DFT results

Within r2SCAN, hexagonal Sr₃ZnMg₃Si₂ (space group No. 189) (lattice fixed to that of Sr₃ZnAl₃Si₂) is found to have an average distance from each atom to its closest neighbor of 2.891 Å and an average Mg-site bond length (12 nearest neighbors) of 3.194 Å.
Within PET-OMat-S+D3(BJ) (machine-learned potential), cubic caesium potassium antimonide is found to have a mean atomic volume of 39.3 Å³ per atom.
monoclinic ordered Sn₀.₁Si₀.₃Ge₀.₆ (space group No. 8) was studied in PBEsol, where its mean atomic volume equals 22.9 Å³ per atom.
rhombohedral Sr₃Ca₃SnS₈ (space group No. 166) (-3% strain applied along the [112̄0] axis) was studied in PBEsol (remark: doubtful), where its average electronic part of the relative permittivity equals 5.162 and its zero-frequency electronic refractive index (directional average) equals 2.272.
trigonal ScAl₅N₆ (space group No. 156) (-3% isotropic strain within the (0001) plane) was studied in r2SCAN, where its length of lattice vector a equals 3.067 Å, its unit-cell parameter c equals 15.56 Å, its mass density equals 3.457 g/cm3, its average distance from each atom to its closest neighbor equals 1.883 Å, its minimum first-shell distance around Al equals 1.873 Å and its distance from aluminum to the furthest atom in its first coordination sphere equals 1.893 Å.
Within HSE06, cubic BaTaO₃ (space group No. 221) is found to have a calculated VBM–CBM gap of 0.00 eV.
orthorhombic Mo₅Pt (space group No. 65) was studied in AM05, where its DOS near E_F (about ±0.2 eV) equals 0.973 states/eV per atom.
trigonal MgCd₅S₂Te₄ (space group No. 156) (pressure: 1.5 GPa) was studied in LDA (remark: doubtful: the gap is so narrow that the bands may be crossed or inverted), where its calculated VBM–CBM gap equals 0.12 eV.
rhombohedral KBe₂BO₃F₂ (space group No. 155) (-2.25% biaxial strain parallel to (101̄0), zero out-of-plane strain) was studied in MN12-SX, where its calculated smallest valence-to-conduction band gap at the same k-point equals 7.883 eV. When unstrained KBe2BO3F2 (R32) is measured, the optical gap is 8.43 eV (UV absorption edge).
Within N12, HfAlSi (space group P3212) is found to have a DOS near E_F (about ±0.2 eV) of 0.760 states/eV per atom.
Within PBEsol, monoclinic ordered Ba₀.₁₂₅Sr₀.₈₇₅Si₂ (space group No. 6) is found to have a speed of sound (longitudinal, polycrystalline) of 4.548 km s⁻¹, a polycrystalline transverse sound velocity of 2.631 km s⁻¹ and a θ_D from the mean sound velocity of 297.2 K.
monoclinic CuCl₃ (space group No. 12) (-3.6% strain along [001], no Poisson relaxation) was studied in EV93, where its net magnetic moment μ equals 0.00 μB/atom.